Q: What does an optimally tuned hybrid (PBE-based, with a spin-orbit correction) give for Ag2ZnSiS4 in Pc?
A: The min. direct gap minus Eg (optimally tuned hybrid DFT) is 0.11 eV.

Q: What does optB86b-vdW give for potassium copper chloride (K2CuCl5) in #107?
A: The calculated density is 2.54 g cm⁻³ and the E_hull (compound itself excluded from the hull) is 28 meV/atom.

Q: What does r2SCAN give for C3In2N6 in #167?
A: The lattice thermal conductivity along the a axis at 300 K from the Boltzmann transport equation with r2SCAN is 3.48 W/mK, the lattice thermal conductivity along the b axis at 300 K (BTE, r2SCAN) is 3.48 W/mK, the phonon thermal conductivity along the c axis at 300 K from r2SCAN Boltzmann transport calculations is 6.62 W/mK, the Λ50 at 300 K (phonon BTE, r2SCAN) is 24.7 nm, the lattice contribution to the thermal conductivity at 300 K (directional average, single isotope per element, r2SCAN + BTE) is 4.53 W/mK and the proportion of heat-carrying phonon scattering due to four-phonon interactions in an r2SCAN BTE calculation at 300 K is 31.3 %.

Task: estimate the HSE06 result for olivine FeLiO4P (temperature: 300).
Answer: relative contribution of four-phonon processes to the scattering of heat-carrying modes at 300 K, from the Boltzmann transport equation with HSE06 15.0 % and cutoff MFP giving half of the total lattice thermal conductivity at 300 K by the BTE with the HSE06 hybrid functional 9.0 nm

Task: estimate the AMSET without the carriers' screening of phonons (r2SCAN's bands fitted to HSE06's, with spin-orbit coupling) result for CaBi2Se4 in R-3m.
Answer: fraction of hole scattering due to polar phonons in the pure crystal at 600 K 97 %, thermoelectric power factor (PF) anisotropy ratio, best/worst axis, with hole doping optimized for the best axis (AMSET, T = 600 K) 69.2, (S²σ)_max for hole doping along the highest-PF axis (AMSET, T = 600 K) 3.0 μW/(cm K²), hole conductivity σp from AMSET (10¹⁹ holes/cm³, 600 K) 41 S/cm and AMSET-calculated mobility at 600 K for a hole concentration of 10¹⁹ cm⁻³ 25 cm² V⁻¹ s⁻¹

Task: estimate the r2SCAN+rVV10 result for potassium bismuth antimonide (K5Bi2Sb2) in #12.
Answer: modulus of rigidity 10 GPa and elastic modulus (E) 24 GPa

Task: estimate the r2SCAN result for europium iridium silicide (EuIr2Si2) in #139.
Answer: computed band-gap energy 0.00 eV
As measured, it has a band gap of 0 eV (a metal, no gap).

Task: estimate the anisotropic Eliashberg theory in r2SCAN result for intermetallic Ho2Zn in #139.
Answer: superconducting transition temperature from anisotropic Eliashberg theory in r2SCAN, including any correction for spin-orbit coupling 6.1 K

Q: What does r2SCAN give for LaRuAuGe2 in P4/nmm?
A: The volume per atom is 19.9 Å^3/atom.

Task: estimate the r2SCAN result for scandium zirconium nitride (Sc2Zr3N4) in #164.
Answer: formation energy from the elements -1.85 eV atom⁻¹

Q: What does derived from AMSET without the carriers' screening of phonons (r2SCAN's bands fitted to HSE06's, with spin-orbit coupling), and from the phonons' Boltzmann equation (r2SCAN+rVV10) give for chalcopyrite GeMgP2?
A: The maximum n-type thermoelectric figure of merit at 900 K (κL scaled from 300 K) is 0.348.

Task: estimate the r2SCAN+rVV10 result for the (201) surface of olivine-type Cd2GeO4 in Pnma.
Answer: surface formation energy 1.18 J/m2

Q: What does r2SCAN give for Sc3Te2Se2 in C2/m?
A: The formation energy from the elements is -1.69 eV atom⁻¹.

Q: What does a learned potential, harmonic, on a structure that the potential relaxed and DFT didn't give for CaCu5-type Cu5Sr in #191?
A: The MLIP-predicted lowest ω_opt(Γ) (< 0 if imaginary) is 81 cm^-1, the MLIP highest zone-center phonon frequency without the non-analytical correction is 240 cm^-1, the lowest phonon frequency at cell-doubling wavevectors from a machine-learning potential (negative if imaginary) is 51 cm^-1, the wavenumber of the largest imaginary mode from a machine-learned force field (written as negative, 0 if absent) is 0 cm^-1, the highest phonon wavenumber calculated with a machine-learning force field is 249 cm^-1 and the ⟨ωph⟩ (ML potential) is 140 cm^-1.

Q: What does the bands' velocities (r2SCAN, with PBEsol's spin-orbit correction) give for Sb5Sc6Te in #123 (spin-orbit: if heavy)?
A: The plasma energy ħω_p calculated with r2SCAN, including any SOC shift is 2.82 eV.

Task: estimate the r2SCAN+rVV10 result for GeS in #63.
Answer: calculated density 3.63 g cm⁻³, E_hull (compound itself excluded from the hull) 28 meV/atom and cohesion energy 3.84 eV atom⁻¹
In the lab, GeS (Pnma) shows a cohesive energy of 715 kJ/mol (heats of formation). In the lab, GeS (amorphous) shows a density of 3.31 g/cm³ (freshly precipitated powder).

Q: What does strained cells' levels (r2SCAN, without spin-orbit coupling) give for BaSi2-type BaGe2 (temperature: 600, bands: hse06, carriers: holes, doping: 19)?
A: The DP constant for holes is 1.1 eV.

Task: estimate the AMSET without the carriers' screening of phonons (r2SCAN's bands fitted to HSE06's, with spin-orbit coupling) result for Bi2S2Se in #166.
Answer: n-type carrier mobility at 600 K computed with AMSET 68 cm² V⁻¹ s⁻¹, maximum n-type power factor at 600 K (AMSET) 4.1 μW/(cm K²), n-type Seebeck coefficient S (10¹⁹ cm⁻³, 600 K, AMSET) -201 μV K⁻¹, maximum figure of merit zT under electron doping at 600 K using an assumed lattice thermal conductivity 0.21, μe (AMSET, 600 K, second-best axis) 96 cm² V⁻¹ s⁻¹ and Fröhlich scattering rate for electrons in the pristine material at 600 K 118.8 per ps

Task: estimate the r2SCAN result for intermetallic RhCu4 in #166.
Answer: bulk modulus 183 GPa

Task: estimate the G0W0 from r2SCAN (with r2SCAN's spin-orbit coupling added) result for ordered ZnSe0.8S0.2 in #82.
Answer: minimum vertical band gap from one-shot GW with spin-orbit coupling 2.74 eV and computed energy difference between the lowest direct and fundamental quasiparticle gaps (G₀W₀ including spin–orbit coupling) 0.00 eV

Q: What does r2SCAN give for intermetallic Na2SrSn4 in #15?
A: The formation energy from the elements is -0.41 eV atom⁻¹.

Q: What does r2SCAN give for iron gallium germanide (Fe5Ga3Ge2) in #123 (without spin polarization)?
A: The volume per atom is 11.6 Å^3/atom.

Q: What does HSE06 give for BaGeS3 in #14?
A: The computed band-gap energy is 3.53 eV.

Q: What does r2SCAN give for Heusler Co2FeSn?
A: The transparency bandwidth above the lowest plasmon energy is 0.07 eV, the width of the hyperbolic energy window is 0.00 eV, the chroma C* is 15, the L* is 82, the a* (redness/greenness) is 2 and the b* color value (+ yellow, − blue) is 15.

Q: What does r2SCAN+rVV10 give for Sr3P4 in Fdd2?
A: The magnetization M is 0.00 Bohr magnetons per atom.

Q: What does r2SCAN give for Sr4MgIn3 in Im-3m?
A: The transport spin polarisation Pt (negative for minority spin) is 0.00 %, the lowest intraband plasma frequency over all polarization directions is 3.39 eV, the free-carrier plasma frequency along the direction where it is highest is 3.39 eV, the resistivity–mean free path product is 33.5 10⁻¹⁶ Ω m², the best-axis ρλ product is 33.5 10⁻¹⁶ Ω m² and the ρλ along the worst axis is 33.5 10⁻¹⁶ Ω m².

Task: estimate the r2SCAN+rVV10 result for Ba3Zn2Ga4 in P-6m2.
Answer: formation energy from the elements -0.45 eV atom⁻¹

Q: What does r2SCAN give for SrMg2F6 in P-31m?
A: The calculated density is 3.39 g cm⁻³, the E_hull (compound itself excluded from the hull) is 21 meV/atom and the cohesion energy is 5.11 eV atom⁻¹.

Q: What does r2SCAN give for NaYIrO4 in P21/c?
A: The calculated density is 6.86 g cm⁻³, the E_hull (compound itself excluded from the hull) is 166 meV/atom and the cohesion energy is 5.41 eV atom⁻¹.

Q: What does r2SCAN+rVV10 give for B4O7Pb in #31?
A: The volume per atom is 8.5 Å^3/atom.
In experiments on it, the volume is 8.58 Å³/atom (293 K, diffraction).

Q: What does PBEsol give for silver magnesium indium telluride (AgMg2InTe4) in #121 (carriers: holes, per-atom: 0.1)?
A: The critical temperature for superconductivity with p-type doping of 0.1 holes per atom is 0.4 K, the Tc (anisotropic, 0.1 holes/atom) is 0.4 K, the e-ph coupling parameter with 0.1 electrons removed per atom is 0.47 and the electron-phonon-coupling-weighted log-average phonon energy at a hole concentration of 0.1 per atom is 4.5 meV.

Q: What does r2SCAN+rVV10 give for Ag2GeHgSTe3 in #8 (remark: without LO-TO splitting)?
A: The highest-frequency Γ mode without LO–TO splitting is 360 cm^-1.